Task: estimate the MACE-MPA-0 (machine-learned potential) result for trigonal Al₃Y₂BN₆ (space group No. 156).
Answer: volume per atom 12.4 Å³ per atom

Q: What does PET-OMat-S (machine-learned potential) give for tetragonal AlTlHfAs₂ (space group No. 115)?
A: The volume per atom is 27.7 Å³ per atom.

Q: What does LDA+U give for Bi2FeAlO6 (space group R-3) (-1% biaxial strain in the (0001) plane)?
A: The volume per atom is 11.0 Å³ per atom.

Task: estimate the SevenNet-0 (machine-learned potential) result for rhombohedral Al₂BiLaO₆ (space group No. 155) (under an applied pressure of 8 GPa).
Answer: volume per atom 10.6 Å³ per atom

Q: What does DFT-PBE give for monoclinic Zn₂PI (space group No. 8)?
A: The volume per atom is 23.0 Å³ per atom.

Task: estimate the DFT (LDA) result for rhombohedral HfSiO₄ (space group No. 166) (+1.5% (0001) biaxial strain).
Answer: volume per atom 23.0 Å³ per atom
Measurements on unstrained HfSiO4 (I41/amd) find a volume of 10.73 Å³/atom (diffraction).

Q: What does DFT-PBE give for BaHgO2 (space group R-3m)?
A: The volume per atom is 25.0 Å³ per atom.
Measurements on BaHgO2 (P6322) find a volume of 20.59 Å³/atom (diffraction).

Q: What does DFT-PBEsol give for orthorhombic Sn₂PbBaO₆ (space group No. 25)?
A: The volume per atom is 14.0 Å³ per atom.